In experiments on AgGaO2 (R-3m), the bulk modulus is 172 GPa (delafossite, powder, high-pressure X-ray diffraction). alpha-silver gallium oxide [R-3m, no. 166] was studied in r2SCAN, where its bulk modulus K equals 160 GPa.